DFT results

indium phosphide
functional: GGA-PBEsol
remark: without LO-TO splitting
top optical phonon: 295 cm⁻¹
experiment: highest zone-centre phonon 308.2 cm⁻¹ (zincblende, 4.2 K, quoted from earlier work)

trigonal Ga2AlN3 in P3m1, (0001) biaxial strain, ε = +2%
functional: GGA-PBEsol
remark: without LO-TO splitting
top optical phonon: 731 cm⁻¹

GaAl3N4 in P3m1
functional: GGA-PBEsol
remark: without LO-TO splitting
top optical phonon: 806 cm⁻¹

fluorite-type nickel disilicide
functional: GFN1-xTB (tight binding)
remark: without LO-TO splitting
top optical phonon: 187 cm⁻¹

trigonal Cd2MgS3 in P3m1
functional: GGA-PBEsol
remark: without LO-TO splitting
top optical phonon: 355 cm⁻¹

zinc oxide, +1.5% uniaxial deformation along [0001]
functional: Tersoff (force field)
remark: without LO-TO splitting
top optical phonon: 659 cm⁻¹
experiment: ZnO (P63mc): highest zone-centre phonon 552 cm⁻¹ (the silent B1 mode, at 10 K, by inelastic neutron scattering, on a single crystal)

TiPt2Al in P4mm
functional: r²SCAN
remark: without LO-TO splitting
top optical phonon: 311 cm⁻¹

AlB2-type yttrium diboride in P6/mmm
functional: GGA-PBEsol
remark: without LO-TO splitting
top optical phonon: 624 cm⁻¹

hexagonal ReAl2 in P63/mmc
functional: GGA-PBEsol
remark: without LO-TO splitting
top optical phonon: 440 cm⁻¹

half-Heusler LuNiBi in F-43m
functional: GGA-PBEsol
remark: without LO-TO splitting
top optical phonon: 182 cm⁻¹

rhombohedral TaMoN in R3m
functional: PET-OMat-S (machine-learned potential)
remark: without LO-TO splitting
top optical phonon: 588 cm⁻¹

vacancy-ordered double perovskite cesium tellurium iodide
functional: GGA-PBEsol
remark: without LO-TO splitting
top optical phonon: 162 cm⁻¹

hexagonal ordered ZrTa0.5Nb0.5N2 in P-6m2
functional: MACE-MPA-0 (machine-learned potential)
remark: without LO-TO splitting
top optical phonon: 623 cm⁻¹

trigonal Hf2TiCN2 in P-3m1
functional: GGA-PBEsol
remark: without LO-TO splitting
top optical phonon: 643 cm⁻¹

tetragonal zirconium germanate in I41/a
functional: GGA-PBEsol
remark: without LO-TO splitting
top optical phonon: 764 cm⁻¹
experiment: highest zone-centre phonon 802 cm⁻¹ (powder, Raman spectroscopy)

delta′-niobium nitride, (0001) biaxial strain, ε = +1%
functional: GGA-PBE
remark: without LO-TO splitting
top optical phonon: 625 cm⁻¹

B2 ScAg in Pm-3m, +1% uniaxial strain along [001]
functional: PET-OMAD-S (machine-learned potential)
remark: without LO-TO splitting
top optical phonon: 171 cm⁻¹

half-Heusler LiAlGe
functional: PET-OMAD-S (machine-learned potential)
remark: without LO-TO splitting
top optical phonon: 332 cm⁻¹

monoclinic AuCuAl2 in P2/m
functional: DFT-LDA
remark: without LO-TO splitting
top optical phonon: 379 cm⁻¹

Ga2AlP2N in Cm
functional: GGA-PBEsol
remark: without LO-TO splitting
top optical phonon: 661 cm⁻¹

cubic WRu2Al in Fm-3m
functional: r²SCAN
remark: without LO-TO splitting
top optical phonon: 315 cm⁻¹

tetragonal RbN2 in I4/mmm
functional: MACE-MPA-0 (machine-learned potential)
remark: without LO-TO splitting
top optical phonon: 1961 cm⁻¹

rhombohedral InAlO3 in R3m
functional: GGA-PBEsol
remark: without LO-TO splitting
top optical phonon: 647 cm⁻¹

cubic yttrium monoselenide in Fm-3m, using the YS cell parameters
functional: GGA-PBE
remark: without LO-TO splitting
top optical phonon: 254 cm⁻¹

chalcopyrite copper indium diselenide in I-42d
functional: GGA-PBEsol
remark: without LO-TO splitting
top optical phonon: 211 cm⁻¹
experiment: highest zone-centre phonon 212 cm⁻¹ (unpolarised far-infrared reflectivity)

BaAgBi in P63/mmc
functional: GGA-PBEsol
remark: without LO-TO splitting
top optical phonon: 130 cm⁻¹

trigonal BAlP2 in P3m1
functional: GGA-PBEsol
remark: without LO-TO splitting
top optical phonon: 695 cm⁻¹

rhombohedral Ba2LaTaO6 in R-3
functional: GGA-PBEsol
remark: without LO-TO splitting
top optical phonon: 775 cm⁻¹

rock-salt TiN in Fm-3m
functional: rev-vdW-DF2
remark: without LO-TO splitting
top optical phonon: 526 cm⁻¹

tetragonal Ta2NbC3 in I4/mmm
functional: MACE-MPA-0 (machine-learned potential)
remark: without LO-TO splitting
top optical phonon: 608 cm⁻¹

tetragonal NiAgIr2 in P4/mmm
functional: PET-OMat-S (machine-learned potential)
remark: without LO-TO splitting
top optical phonon: 224 cm⁻¹

hexagonal ordered Mg0.5Zn0.5O in P-6m2, +2% uniaxial deformation along [1-100]
functional: GGA-PBE
remark: without LO-TO splitting
top optical phonon: 476 cm⁻¹